BaTcO3 (space group Pm-3m); DFT-HSE06; cell volume per atom 13.0 Å3/atom
Y2Au2InBi (space group I-42d); DFT-PBE; cell volume per atom 26.5 Å3/atom
AlZn2BaP3 (space group P42/mmc); LAK; cell volume per atom 22.6 Å3/atom
Ba3AgKTe3 (space group P4/mmm); r2SCAN+rVV10; cell volume per atom 42.5 Å3/atom
SrCaCl3 (space group Cmmm); DFT-r2SCAN; cell volume per atom 31.2 Å3/atom
Ti2O2N (space group P-3m1); r2SCAN+rVV10; cell volume per atom 10.4 Å3/atom
FeBr2 (space group R-3m); r2SCAN+rVV10; cell volume per atom 25.0 Å3/atom [lab value: FeBr2 (P-3m1): volume = 25.63 Å³/atom (293 K, diffraction)]
BiHC2O6 (space group C2); DFT-HSE06; cell volume per atom 12.0 Å3/atom
ZnNa2SiO4 (space group I-42m); DFT-r2SCAN; cell volume per atom 12.2 Å3/atom [lab value: ZnNa2SiO4 (Pc): volume = 12.51 Å³/atom (diffraction)]
YCuB4 (space group Cmmm); DFT-PBE; cell volume per atom 10.0 Å3/atom
Au3SBr (space group R3m); vdW-DF3-opt2; cell volume per atom 25.3 Å3/atom
Ni21Ce2B6 (space group Fm-3m); DFT-r2SCAN; cell volume per atom 10.3 Å3/atom [lab value: volume = 10.50 Å³/atom (diffraction)]
V2CoSe4 (space group C2/m); DFT-r2SCAN; cell volume per atom 18.9 Å3/atom
W2Na2O7 (space group C2); r2SCAN+U; cell volume per atom 13.7 Å3/atom [lab value: W2Na2O7 (Cmce): volume = 14.36 Å³/atom (diffraction)]
NiCdF4 (space group P2/c); r2SCAN+U; cell volume per atom 12.8 Å3/atom
cubic TiRb2F6; r2SCAN+rVV10; cell volume per atom 16.8 Å3/atom
Re4BC (space group P-6m2); DFT-r2SCAN; cell volume per atom 11.7 Å3/atom
Mo4HgNa11F22 (space group P-1); r2SCAN+U; cell volume per atom 14.4 Å3/atom
GaTeI (space group Pnnm); r2SCANh; cell volume per atom 37.9 Å3/atom
K2MgGe4 (space group F-43m); DFT-r2SCAN; cell volume per atom 30.4 Å3/atom
Ir3Se5Br (space group Cm); r2SCAN+rVV10; cell volume per atom 20.2 Å3/atom
AlHSe (space group P21/c); r2SCAN+rVV10; cell volume per atom 17.1 Å3/atom
Th2N2Te (space group I4/mmm); rev-vdW-DF2; cell volume per atom 21.8 Å3/atom [lab value: volume = 21.81 Å³/atom (diffraction)]
Sn2NiCoU2 (space group P-4m2); DFT-PBE; cell volume per atom 21.5 Å3/atom
Ta6CoC3S6 (space group C2/m); DFT-r2SCAN; cell volume per atom 15.0 Å3/atom
ScTi4S5 (space group P-6m2); DFT-r2SCAN; cell volume per atom 15.5 Å3/atom
CoP2O7 (space group P21); r2SCAN+U; cell volume per atom 11.5 Å3/atom
Cu2GaAlSe4 (space group Pc); DFT-r2SCAN; cell volume per atom 21.7 Å3/atom
MoFeB (space group Pnma); DFT-r2SCAN; cell volume per atom 10.5 Å3/atom
CsMgNpS3 (space group Cmcm); DFT-r2SCAN; cell volume per atom 30.2 Å3/atom
Li2SiAs2 (space group P-4m2); DFT-r2SCAN; cell volume per atom 18.4 Å3/atom
AlOs3Sc2 (space group P63/mmc); DFT-r2SCAN; cell volume per atom 16.5 Å3/atom